First-principles data

In the lab, TlAgSe2 (P-31m) shows a volume of 28.01 Å³/atom (diffraction). Within r²SCAN+rVV10, TlAgSe2 [Pna21, orthorhombic] is found to have a mean atomic volume of 29 Å³ per atom.

SrNi4O8 [R-3m] (face: (0 0 1)) was studied in a learned potential, on slabs that it relaxed and DFT didn't, where its ⟨γ⟩_Wulff (MLIP-relaxed slabs, not DFT-relaxed) equals 0.97 J m⁻², its surface area share of the dominant form in the equilibrium morphology (slabs relaxed by ML potential, not DFT) equals 54 %, its equilibrium morphology flatness from MLFF-optimised slabs without DFT re-optimisation equals 1.3, its Wulff shape elongation (MLIP-relaxed slabs, no DFT relaxation) equals 1, its ECS sphericity from MLFF-relaxed slabs without DFT relaxation equals 0.89 and its A({001})/A_total in the Wulff construction (slabs relaxed by MLIP only, not DFT) equals 0.00 %.

Carbon at an interstitial site in SrNi4Sb2 [I4/mcm, tetragonal] was studied in r2SCAN, where its interstitial carbon binding energy equals -1.78 eV, its change in cell volume induced by one extra carbon atom equals 19.3 Å3 and its change in the cell's net magnetic moment due to a single carbon interstitial equals 0.00 μ_B.

The (101) surface of MnNi2CdSb2 [I-42d, tetragonal] was studied in r2SCAN, where its r2SCAN-calculated oxygen adsorption energy ΔE_O equals 0.10 eV.

SrHf2Ta2N5 [R-3m] was studied in r2SCAN, where its incompressibility equals 239 GPa.

Within HSE06, ZrIrSb [F-43m, cubic] is found to have a net magnetization of 0.0 μ_B/atom.

Fe7Rh6 [R-3, rhombohedral] was studied in r2SCAN, where its net magnetization equals 2.0 μ_B/atom.

IrPt20Cu7Au4 [P4/mmm] was studied in r2SCAN, where its formation energy equals -0.1 eV atom⁻¹.